r²SCAN gives FeCoAl$_{3}$ [C2/m, No. 12] a magnetization M of 0.0 Bohr magnetons per atom. LDA predicts that MnTi$_{2}$Ta$_{17}$Nb$_{4}$S$_{16}$ [Pm, No. 6] has a formation enthalpy of -0.8 eV atom⁻¹. r²SCAN gives Mg$_{3}$VO$_{4}$ [Cmmm, No. 65] a V/N of 9 Å3/atom. r2SCAN+rVV10 gives RuPd3P5 [P1] a formation enthalpy of -0.3 eV atom⁻¹. r²SCAN gives Hf3O5 [P21/m] a formation enthalpy of -3.5 eV atom⁻¹. r²SCAN predicts that HfTiCrMn3 [R3m] has a highest magnetic moment on any atom of 2.64 μB, a μ$_{0M}$ of 0.43 T and a Fermi-level spin polarization magnitude of 30 %. r2SCAN+U predicts that NaCuVF$_{7}$ [C2/c, No. 15] has an incompressibility of 50 GPa. r2SCAN+rVV10 gives Pt3P4 [P21/c] (no spin) a mass per unit volume of 10.65 g/cm3, a cohesive energy per atom of 5.29 eV atom⁻¹ and a total DOS at the Fermi energy of 0.198 per eV per atom. diffusion Monte Carlo on cohesion (with LDA's fixed nodes) gives barium triselenide [P$\bar{4}$2$_{1}$m, No. 113] an E$_{coh}$ (DMC) of 3.60 eV atom⁻¹. r2SCAN+rVV10 gives BiAlV3 [I4/mmm] a highest magnetic moment on any atom of 0.94 μB, a μ$_{0M}$ of 0.00 T, a Fermi-level spin polarization magnitude of 0.00 % and an energy change from FM to the most stable non-FM ordering of -10 meV per magnetic atom. r2SCAN+rVV10 gives MgFeAlS$_{4}$ [P3m1, No. 156] a mass per unit volume of 2.74 g/cm3 and a cohesive energy per atom of 4.33 eV atom⁻¹. r2SCAN+rVV10 predicts that LiTl$_{2}$CuSiTe$_{4}$ [C222, No. 21] has a theoretical direct band gap of 0.51 eV. r²SCAN predicts that CsAuSn2 [Fd-3m] has a magnetization M of 0.0 Bohr magnetons per atom. r²SCAN gives Cu$_{2}$HgO$_{3}$ [C2/c, No. 15] an incompressibility of 54 GPa. r2SCAN+rVV10 predicts that Zn$_{3}$Bi [R$\bar{3}$m, No. 166] has a mass per unit volume of 8.76 g/cm3, an E$_{compound}$ − E$_{competing}$ phases of 148 meV per atom, a cohesive energy per atom of 1.75 eV atom⁻¹ and a total DOS at the Fermi energy of 0.30 per eV per atom. r²SCAN predicts that a (211)-oriented surface of Co$_{2}$CrSi [Fm$\bar{3}$m, No. 225] has a surface energy per unit area of 2.9 J m-2. r2SCAN+rVV10 predicts that Zn$_{3}$TeSe$_{2}$ [Imm2, No. 44] has a mass per unit volume of 5.50 g/cm3, an E$_{compound}$ − E$_{competing}$ phases of 16 meV per atom and a cohesive energy per atom of 2.87 eV atom⁻¹. r2SCAN+rVV10 gives RbAgSnBi$_{2}$ [I4mm, No. 107] a mass per unit volume of 7.67 g/cm3, an E$_{compound}$ − E$_{competing}$ phases of 31 meV per atom, a cohesive energy per atom of 2.71 eV atom⁻¹ and a total DOS at the Fermi energy of 0.29 per eV per atom. r2SCAN+rVV10 predicts that La$_{2}$Sn$_{2}$O$_{5}$ [Pnma, No. 62] has a mass per unit volume of 6.37 g/cm3, an E$_{compound}$ − E$_{competing}$ phases of 52 meV per atom and a cohesive energy per atom of 6.04 eV atom⁻¹. optB86b-vdW gives beta-AuSe [C2/m] a V/N of 23 Å3/atom. In experiments on it, the volume is 23.02 Å³/atom (diffraction). r2SCAN+rVV10 gives PtSc2S4 [P-1] a V/N of 20 Å3/atom. r²SCAN gives TiWN$_{2}$ [P4/mmm, No. 123] a V/N of 10 Å3/atom. r2SCAN+U predicts that potassium vanadyl phosphate [P4/n, No. 85] has a mass per unit volume of 2.72 g/cm3 and an E$_{compound}$ − E$_{competing}$ phases of 40 meV per atom. r2SCANh gives NaMnRuF$_{6}$ [P4$_{2}$nm, No. 102] a magnetization M of 0.0 Bohr magnetons per atom. r²SCAN gives PbCu$_{2}$O$_{4}$ [P4$_{2}$/mmc, No. 131] a formation enthalpy of -0.7 eV atom⁻¹. r2SCANh predicts that Gd2S3-type yttrium oxide has a magnetization M of 0.0 Bohr magnetons per atom. r²SCAN gives Sc$_{2}$RhO$_{5}$ [Cc, No. 9] a V/N of 11 Å3/atom. HSE06 gives Al$_{6}$TaV$_{3}$O$_{16}$ [P1, No. 1] a V/N of 11 Å3/atom. r²SCAN predicts that vanadium nitride [P6$_{3}$/mmc, No. 194] has a formation enthalpy of -1.2 eV atom⁻¹. Experimentally, VN (cubic, Fm-3m) has a formation enthalpy of -217 kJ/mol. r2SCAN+rVV10 gives Sn2BiF [P-62c] a formation enthalpy of -0.7 eV atom⁻¹. r2SCAN+rVV10 predicts that MnWSiS$_{6}$ [P$\bar{1}$, No. 2] (remark: the magnetic order is undecided) has a magnetization M of 0.0 Bohr magnetons per atom. r2SCAN+U+rVV10 predicts that WSeF$_{2}$ [P4/mbm, No. 127] has a highest magnetic moment on any atom of 1.20 μB, a μ$_{0M}$ of 0.00 T, a Fermi-level spin polarization magnitude of 0.00 % and an energy change from FM to the most stable non-FM ordering of -29 meV per magnetic atom.